DFT results

compound	space group	case	measured	functional	remark	volume per atom [Å3/atom]
Hf2ZrWSi4	Pmmm	at 12 GPa	-	MACE-MPA-0 (machine-learned potential)	-	15.6
SbO2	P42/mnm	-	SbO2 (Pna21): volume = 12.90 Å³/atom (diffraction)	SevenNet-l3i5 (machine-learned potential)	-	13.9
zinc-blende InAs	F-43m	-3% biaxial strain in the (001) plane	unstrained InAs (F-43m): volume = 27.79 Å³/atom (diffraction)	SevenNet-l3i5+D3(BJ) (machine-learned potential)	-	27.9
In2TeS	R-3m	at 4 GPa	-	DFT (PBEsol)	-	23.7
ZrRuC	#189	+1.2% isotropic strain within the (112̄0) plane	-	BLYP	-	13.6
6H-SiC	-	P63mc configuration 1 prior to optimization	volume = 10.36 Å³/atom (6-layer polytype, diffraction)	PET-MAD-S 1.6 (machine-learned potential)	-	10.4
Rb₂ScAgBr₆	#225	+1.5% isotropic strain within the (111) plane	-	DFT (PBE)	-	34.3
In₃GaP₂As₂	#38	P = 0.5 GPa	-	CHGNet 0.3.0 (machine-learned potential)	-	26.0
fluorite-type CoSi₂	-	[111] axis strained uniaxially by +1%	unstrained CoSi2 (Fm-3m): volume = 12.87 Å³/atom (diffraction)	GFN1-xTB (tight binding)	-	13.7
CaMnPBr	#123	-	-	DFT (PBEsol)	not the ground state	22.1
Mn₂AlB₂ MAB phase	-	[100] axis strained uniaxially by -2.4%	unstrained Mn2AlB2 (Cmmm): volume = 9.35 Å³/atom (diffraction)	DFT (PBE)	-	9.0
InAlP₂	#156	-	-	rSCAN	-	22.9
CsLi₃O₂	#164	-	-	SevenNet-l3i5 (machine-learned potential)	-	20.6
Ge₅Sn₃	#156	[0001] axis strained uniaxially by -2.4%	-	GFN1-xTB (tight binding)	-	27.1
BaNi₂Bi₂O	#123	-	-	DFT (PBEsol)	doubtful	20.2
ZrMoS₅	#6	-	-	DFT (PBE)	-	24.4